We ran PBE+D3(BJ) on TaPtS4 (space group #10) and found that its volume per atom is 19.1 Å³/atom. When Li3Zn (space group #225) is calculated with PBEsol, the density is 2.256 g cm⁻³, the average nearest-neighbor distance ⟨dNN⟩ is 2.741 Å, the cell parameter a is 6.331 Å and the mean bond length between the Zn site and its 8 nearest neighbours is 2.741 Å. As measured, MgS (Fm-3m) has a volume of 17.61 Å³/atom (diffraction). When MgS (space group #186) is calculated with PBEsol, the volume per atom is 22.6 Å³/atom. When NbWMo2 (space group #225) is calculated with PBEsol, the B0 is 270 GPa. We ran r2SCAN on Nb2Ge (space group #164) and found that its density of electronic states g(E) within roughly 0.2 eV on either side of the Fermi level is 0.520 states/eV per atom and its average Fermi velocity is 5.339 10⁵ m/s. When ZnSnO2 (space group #6) (+1.5% biaxial (001) strain at constant perpendicular cell length) is calculated with SevenNet-0 (machine-learned potential), the strain energy is 1.915 meV per atom and the mean biaxial stress (tension positive) is 1.175 GPa. When PbMnTi2O6 (space group #123) is calculated with r2SCAN, the magnetic moment per atom is 0.50 μB/atom. We ran PBE on Cu2CdSnO4 (space group #164) and found that its theoretical bandgap is 0.00 eV. When FeCoPd4 (space group #62) is calculated with PBE, the cell parameter a is 10.84 Å, the unit cell dimension b is 3.878 Å and the lattice constant c is 8.109 Å. We ran PET-OMat-S (machine-learned potential) on HfNbCr2Mo4 (space group #123) (uniaxially strained by +2% along [001]) and found that its volume per atom is 15.7 Å³/atom. We ran PBE+U on TiSiO4 (space group #216) and found that its B0 is 106 GPa. We ran PBE+D3(BJ) on VAsO5 (space group #2) ((001) biaxial strain, ε = +3%) and found that its strain energy is 10.25 meV per atom and its mean biaxial stress (tension positive) is 3.750 GPa. When In2GaN3 (space group #156) is calculated with PBEsol, the arithmetic mean of the Voigt and Reuss shear moduli is 61.27 GPa, the Young's modulus (Voigt–Reuss–Hill average) is 161.3 GPa, the C11 is 240.2 GPa, the C12 is 99.41 GPa, the C13 is 86.21 GPa and the C33 is 291.9 GPa. When ZrGe5N8 (space group R-3m) is calculated with PET-OMat-S+D3(BJ) (machine-learned potential), the C44 is 130.9 GPa. When GaAlAsSb (space group R3m) (+1.6% biaxial strain in the (0001) plane) is calculated with PET-OMAD-S (machine-learned potential), the strain energy is 4.592 meV per atom and the mean biaxial stress (tension positive) is 1.759 GPa. We ran r2SCAN on RbBr (space group Fm-3m) (on the lattice of KBr) and found that its CBM effective mass is 0.36 m_e. When SrSi2 (I41/amd) is measured, the formation enthalpy is -120.9 kJ/mol, or -0.4177 eV/atom (298 K, Knudsen effusion mass spectrometry and weight loss). We ran PET-OMat-S (machine-learned potential) on SrSi2 (space group #164) and found that its formation energy from the elements is -0.36 eV/atom. When an isolated sheet of AlBr3 is calculated with PBEsol, the theoretical bandgap is 4.07 eV. In the lab, TiC (Fm-3m) shows a density of 4.92 g/cm³ (face centered cubic) and a = 4.32 Å. We ran r2SCAN on rock-salt TiC and found that its density is 4.888 g cm⁻³, its average nearest-neighbor distance ⟨dNN⟩ is 2.167 Å, its cell parameter a is 4.333 Å and its mean bond length between the Ti site and its 6 nearest neighbours is 2.167 Å. When Pb4Zr2Sb2O13 (space group Imm2) (at 3 GPa) is calculated with PBEsol, the volume per atom is 14.2 Å³/atom. When Cs2LiAsI6 (space group #123) is calculated with PET-MAD-S 1.6 (machine-learned potential), the volume per atom is 40.4 Å³/atom. We ran PBE+D3(BJ) on WMoS3Se (space group #156) (uniaxial ε_[0001] = -3.6%, ε⊥ = 0) and found that its average nearest-neighbor distance ⟨dNN⟩ is 2.420 Å, its minimum distance from W to its nearest neighbors is 2.401 Å and its longest W–neighbour distance in the first coordination sphere is 2.521 Å. We ran HSE06@PBE on LaBiAl2O6 (space group #155) ((0001) biaxial strain, ε = -4.5%) and found that its theoretical direct band gap is 4.377 eV. When Ru11Pt (space group #25) is calculated with PBE, the density of electronic states g(E) within roughly 0.4 eV on either side of the Fermi level is 0.908 states/eV per atom.